| Formula | Symmetry | System | observed | Functional | Remark | Result |
|---|---|---|---|---|---|---|
| Cu$_2$InGaSe$_4$ | I$\bar{4}$, no. 82 | - | - | DFT (PBEsol) | - | lattice parameter along the a axis 5.672 Å; c-axis lattice parameter 11.35 Å |
| In$_4$AlAs$_2$P$_2$Sb | C2, no. 5 | - | - | PBE+D3(BJ) | - | E$_f$ -0.19 eV atom⁻¹ |
| Ti4GaAlC2 | P-6m2 | neutral Ga vacancy, 32-atom cell, from the pure elements | - | PW91 | doubtful: it includes the strain energy of another functional's geometry | defect formation energy 2.52 eV |
| Ga$_3$Ge$_2$(10$\bar{1}$1) surface | R$\bar{3}$m, no. 166 | 5.3 Å thick film | - | DFT (r2SCAN) | - | work function φ 4.13 eV |
| As3P | R-3m | (10-11) surface, 21.7 Å film | - | DFT (LDA) | doubtful: it includes the strain energy of another functional's geometry | surface energy per unit area 0.46 J/m² |
| Li$_2$AgSn | F$\bar{4}$3m, no. 216 | Mg at the Ag position, on 1 of 8 sublattice sites | - | DFT (r2SCAN) | - | N(E) within ~0.4 eV of E$_F$ 0.243 states/eV per atom |
| Ti$_2$SiGe | - | (100) surface slab, ~7 Å thick, indexed on the ordered crystal's axes, outermost Ti replaced by Pt | - | DFT (PBEsol) | - | mean nearest-neighbour distance 2.468 Å; height difference Δz between the highest and lowest atoms 6.312 Å; nearest-neighbour separation between a substitutional atom and the host film 2.402 Å |
| Ge$_2$BiSbTe$_5$(010) surface | Cm, no. 8 | 9.1 Å thick film | - | DFT (PBEsol) | - | work function φ 4.65 eV |
| Hf2SnSiO8 | I-4m2 | - | - | DFT (PBEsol) | - | electron effective mass 0.53 mₑ |
| Mg2SnGeO6 | R3 | neutral O vacancy (site 2 of 2), 40-atom cell, from the pure elements | - | MACE-MPA-0 (machine-learned potential) | - | defect formation energy 4.89 eV |
| MgC2 | I4/mmm | (001) surface, 11.2 Å film | - | DFT (PBE) | - | VBM depth below vacuum 6.92 eV |
| CoNiSi$_2$(010) surface | Pmc2$_1$, no. 26 | 11.5 Å thick film | - | DFT (PBEsol) | - | N(E) within ~0.2 eV of E$_F$ 0.499 states/eV per atom |
| SnSiO$_4$ | Cmmm, no. 65 | - | - | PET-MAD-S 1.6 (machine-learned potential) | - | cell volume per atom 9.9 Å^3/atom |
| TaNbO$_3$Se | P31m, no. 157 | - | - | vdW-DF-C09 | doubtful: it includes the strain energy of another functional's geometry | E$_f$ -2.06 eV atom⁻¹ |
| CuSnO2 | P4mm | sheet, 2 layers | - | revPBE+D3(BJ) | doubtful | work function φ 4.65 eV |
| PdBiSb(110) surface | P$\bar{1}$, no. 2 | 9.4 Å thick film | - | AM05 | doubtful: it includes the strain energy of another functional's geometry | surface energy per unit area 0.54 J/m² |
| Zr$_5$C$_2$N$_3$ | R$\bar{3}$m, no. 166 | - | - | DFT (PBEsol) | - | lattice parameter along the a axis 3.257 Å; c-axis lattice parameter 39.85 Å |
| LuThAl6 | P-6m2 | neutral Lu-on-Al antisite (12-fold site), 24-atom cell, from the pure elements | - | r2SCAN+SOC | doubtful: it includes the strain energy of another functional's geometry | defect formation energy 1.07 eV |
| Sc$_3$InN$_4$ | Cmmm, no. 65 | C at the N position (next to 1 In and 5 Sc), 25% C doping | - | DFT (PBEsol) | - | theoretical E$_{LUMO}$ − E$_{HOMO}$ 0.000 eV |
| Al7InP3As2Sb3 | Pm | - | - | PET-OMAD-S (machine-learned potential) | - | longitudinal acoustic velocity (polycrystalline average) 5.216 km s⁻¹; polycrystalline transverse sound velocity 2.866 km s⁻¹; Debye temperature Θ$_D$ from the average sound velocity 326.9 K |
| BaSeS(010) surface | Cc, no. 9 | 9.9 Å thick film | - | DFT (PBE) | - | surface energy per unit area 0.50 J/m² |
| B5N2P3 | Imm2 | - | - | DFT (PBE) | - | cell volume per atom 9.3 Å^3/atom |
| cadmium tetraphosphide(010) surface | P2$_1$/c, no. 14 | 10.2 Å thick film | bulk CdP4 (P21/c): band gap = 0.91 eV | hybrid DFT (HSE06) | doubtful: the cells may differ in a second way, such as a distortion that only some of them made, so their differences needn't come from the stated change | theoretical band gap 1.06 eV |
| ScAlSb$_2$ | R3m, no. 160 | neutral Al monovacancy, 28 atoms/cell | - | DFT (PBE) | - | average outward breathing displacement of the defect's nearest neighbours -0.103 Å; largest displacement magnitude among host-lattice atoms 0.638 Å |